DFT results

## AuSnSb2 (gold tin antimonide) (Cmmm, No. 65)
r²SCAN results
volume: 25.8 Å³ per atom

## ilmenite-type O3TiZn
vdW-DF3-opt2 results
volume: 10.4 Å³ per atom

## InGa3Al3P7 (R3m), on the lattice of InGa3Al3As7
LDA results
computed smallest direct gap: 0.498 eV

## BeCaN4Si2 (I-4, No. 82)
r²SCAN+D4 results
lowest optical phonon at the zone centre (negative if imaginary): 182.9 cm⁻¹
mean electronic relative permittivity: 4.740
long-wavelength refractive index (mean over directions): 2.177
birefringence (extraordinary less ordinary index): -0.017

## Mn3ZnC (manganese zinc carbide) (Pm-3m, No. 221), +2.4% biaxial strain in the (110) plane
HSE06 results
volume: 13.9 Å³ per atom

## B2NP (R3m), -0.75% biaxial strain in the (0001) plane
GFN1-xTB (tight binding) results
volume: 8.8 Å³ per atom

## TiVSi2C4 (Pm)
r²SCAN+rVV10 results
density of states within about 0.4 eV of the Fermi level: 0.403 states/eV per atom
energy of mixing from TiSi3C4 and TiV3C4 in the Pmm2 structure: 83.31 meV/atom

## D019 Fe3Sn (P63/mmc)
AM05 results
volume: 13.1 Å³ per atom
experimental value: volume 13.98 Å³/atom (diffraction)

## CaAgGa2Ge (I4mm)
PBEsol results
resistivity times mean free path, ρλ (in the basal plane): 14.65 10⁻¹⁶ Ω m²
resistivity times mean free path, ρλ (along c): 84.12 10⁻¹⁶ Ω m²
Poisson's ratio (Hill average): 0.342

## LuZrTaO6 (lutetium zirconium tantalum oxide) (P42nm, No. 102)
r²SCAN+rVV10 results
volume: 12.7 Å³ per atom

## CaCoMnGe2 (I-4m2), +1.5% biaxial strain in the (001) plane
PBEsol+SOC results
density of states within about 0.2 eV of the Fermi level: 0.554 states/eV per atom
largest spin moment on one atom: 2.432 μB
largest orbital moment on one atom, in size: 0.024 μB

## Pt7Ni intermetallic (Fm-3m, No. 225), +2% biaxial strain in the (001) plane
HSE06 results
remark: without LO-TO splitting
highest zone-center phonon frequency: 199 cm⁻¹

## Mg2ZnN2 (magnesium zinc nitride) (I4/mmm, No. 139), at 8 GPa
PET-OMat-S (machine-learned potential) results
mean lattice thermal conductivity at 300 K: 14.14 W/(m K)
lattice thermal conductivity across the c axis at 300 K: 14.48 W/(m K)
lattice thermal conductivity along the c axis at 300 K: 13.46 W/(m K)
mean lattice thermal conductivity at 300 K with a single isotope of each element: 14.88 W/(m K)

## C2CoN2S2 (C2/m, No. 12), at 2 GPa
r²SCAN+rVV10 results
remark: doubtful
lattice constant c: 5.779 Å
experimental value: C2CoN2S2 (C2/m): a = 10.612, b = 3.709, c = 6.14 Å (1.5 K, neutron powder diffraction, on the paper's own axes)

## ordered Mg0.75Hg0.25O (Imm2, No. 44)
PBEsol results
mean electron effective mass: 0.24 electron masses

## HfTiZnIn (P4mm)
r²SCAN-L results
density of states within about 0.2 eV of the Fermi level: 0.989 states/eV per atom
mean Fermi velocity: 2.531 10⁵ m/s